Simulation summary

Compound	Symmetry	System	Theory	Remark	Volume [Å³/atom]	measured
PbZn2SeTe2	P3m1	-	SevenNet-0 (machine-learned potential)	-	31.9	-
CBrN	Pmmn	-	HSE06+D3	-	24.0	-
Ba2TaO4	I4/mmm	-0.8% uniaxial strain along [001]	DFT (PBEsol)	-	15.6	-
Ir₂In₅	C2/c	-	DFT (PBEsol)	-	20.2	-
LaAlSe₂	Cm	P = 6 GPa	DFT-LDA	-	21.7	-
Tl₂ZnF₄	I4/mmm	under biaxial strain of -2% in the (001) plane	DFT (PBEsol)	-	16.2	-
RaAgSF	P4/nmm	[001] axis strained uniaxially by +3%	DFT (PBEsol)	-	21.6	-
Ba₂MnMoO₆	P4/mmm	-	DFT (PBEsol)	doubtful	12.5	Ba2MnMoO6 (Fm-3m): volume = 13.69 Å³/atom (diffraction)
Cu2ZnSiSSe3	P1	-	PET-MAD-S 1.6 (machine-learned potential)	-	20.3	-
Ti₇C₂N₅	C2/m	-	r2SCAN meta-GGA	-	9.7	-
silver aluminum sulfide	R3m	-	PET-OMAD-S (machine-learned potential)	-	18.0	AgAlS2 (P3m1): volume = 18.14 Å³/atom (diffraction)
Cu2Ge	Fm-3m	-	rMS-RPBEl	-	14.8	-
Nb₃V₅Ni	Imm2	-	r2SCAN meta-GGA	-	14.6	-
Co2IrPd	P21/m	-	PET-OMat-S (machine-learned potential)	-	13.1	-
TiSiC2	P63mc	-0.75% uniaxial strain along [11-20]	MACE-MPA-0 (machine-learned potential)	-	11.8	-
ScRhGe	P-62m	[11-20] axis strained uniaxially by -0.8%	DFT (PBEsol)	-	16.0	-